DFT results

When NiPt(11-20) (space group #166) (8.0 Å film) is calculated with LDA, the net magnetization is 0.50 μB per atom.
We ran PBEsol on a (10-10)-oriented surface of iron monoantimonide (FeSb) (space group #194) (10.3 Å film) (remark: doubtful) and found that its net magnetization is 0.71 μB per atom.
We ran LDA on GeCr₂SiTe₆ (space group #146) and found that its net magnetization is 0.60 μB per atom.
When a sheet of NiTiCl₆ (space group #146) (1 layer) is calculated with rev-vdW-DF2, the net magnetization is 0.25 μB per atom.
We ran vdW-DF-cx on VSnSe₄ (space group #10) and found that its net magnetization is 0.12 μB per atom.
Experiment gives Fe0.5Co0.5 (Pm-3m) a saturation moment per atom of 2.42 μB (magnetization). We ran PBEsol on CoFe (space group #166) and found that its net magnetization is 2.06 μB per atom.
We ran PBEsol on the (100) surface of Fe2CoNi (space group Pmma) (3.5 Å film) and found that its net magnetization is 2.03 μB per atom.
When a sheet of MnPtSeS₃ is calculated with PBE+U, the net magnetization is 0.50 μB per atom.
When Fe₃Co₂Ni (space group #65) is calculated with PBEsol, the net magnetization is 2.03 μB per atom.
When MnAu₄(110) (space group #87) (9.1 Å film) is calculated with PBEsol, the net magnetization is 0.87 μB per atom.
When VPd₃Ni₂Ge₃ (space group #38) is calculated with PBEsol, the net magnetization is 0.15 μB per atom.
We ran PW91 on β-cobalt(001) (15.6 Å film) and found that its net magnetization is 1.67 μB per atom.
When bcc iron(111) (8.9 Å film) is calculated with PBE, the net magnetization is 2.45 μB per atom.
When L10 NiFe(110) (space group #123) (10.5 Å film) is calculated with r2SCAN, the net magnetization is 1.76 μB per atom.
We ran PBE on VTiO₄ (space group #65) and found that its net magnetization is 0.17 μB per atom.
When MnZnSe₂ (space group #164) is calculated with LDA, the net magnetization is 1.21 μB per atom.
We ran HSE06 on Sr2ZrRuO6 (space group I4/m) and found that its net magnetization is 0.20 μB per atom.
We ran LDA on Tl₂VCS (space group #187) (remark: doubtful) and found that its net magnetization is 0.00 μB per atom.
We ran vdW-DF-cx on the (110) surface of FePtNi2 (space group Pmmm) (8.3 Å film) and found that its net magnetization is 1.12 μB per atom.
We ran PBEsol on BaMn₂Sb₂(101) (space group #139) (4.2 Å film) (remark: not the ground state) and found that its net magnetization is 1.45 μB per atom.
When the (110) surface of GdVO4 (space group I41/amd) (5.1 Å film) is calculated with PBE, the net magnetization is 1.17 μB per atom.
We ran LDA (VWN) on MnFeNi₂(110) (space group #47) (8.3 Å film) and found that its net magnetization is 1.94 μB per atom.
When Ag₂Cr₃Se₄S₂Te (space group #143) is calculated with PBEsol, the net magnetization is 0.16 μB per atom.
We ran PBEsol on a (111) film of MnPt₃ (about 9 Å thick, with Mo for the outermost Mn) and found that its net magnetization is 0.61 μB per atom.
When a (100)-oriented surface of iron(III) niobate (FeNbO₄) (space group #65) (9.8 Å film) is calculated with PBEsol (remark: not the ground state), the net magnetization is 0.66 μB per atom.
We ran PBE on NaMnP (space group #129) and found that its net magnetization is 0.46 μB per atom.
When CrMn₃Te₄(10-10) (space group #164) (10.7 Å film) is calculated with PBEsol (remark: not the ground state; doubtful), the net magnetization is 1.89 μB per atom.
When a (010) film of iron monoboride (FeB) (about 7 Å thick, with Mn for the outermost Fe) is calculated with r2SCAN, the net magnetization is 1.15 μB per atom.
We ran PBEsol on La₂ScTiO₆ (space group #87) and found that its net magnetization is 0.00 μB per atom.
We ran LAK on cubic K2CrF6 (space group Fm-3m) and found that its net magnetization is 0.22 μB per atom.
We ran HSE06 on monoclinic potassium chromium trifluoride and found that its net magnetization is 0.80 μB per atom.
We ran revPBE on VCrTe₃ (space group #148) and found that its net magnetization is 1.01 μB per atom.